According to mBEEF, an As substitutional on Ti in Ti2C (space group Fd-3m) (1 of 32 replaced) (remark: doubtful: it includes the strain energy of another functional's geometry) has a substitution energy E_sub of 3.2 eV.

According to HSE06, CuInCr4S8 (space group F-43m) has a theoretical largest eigenvalue gap in the neighborhood of the Fermi level of 1.085 eV, a theoretical occupied-unoccupied gap of 1.085 eV and a largest single-site spin moment (m_max) of 2.986 Bohr magnetons. As measured, CuInCr4S8 (F-43m) has an ordered moment of 2.54 μB (A-site ordered spinel (breathing pyrochlore), for Cr, 2 K, powder neutron diffraction).

According to LDA, Al3In2GaSe6 (space group Cm) (remark: doubtful: it includes the strain energy of another functional's geometry) has a formation energy referenced to the Cm phases of In5GaSe6 and Al5GaSe6 of -10.05 meV per atom.

At the HISS level, IrRhZn4Si2(11-20) (space group P-6m2) (slab thickness = 10.1 Å) shows a mean density of states in a window of roughly ±0.2 eV centred on E_F of 0.220 states/eV per atom.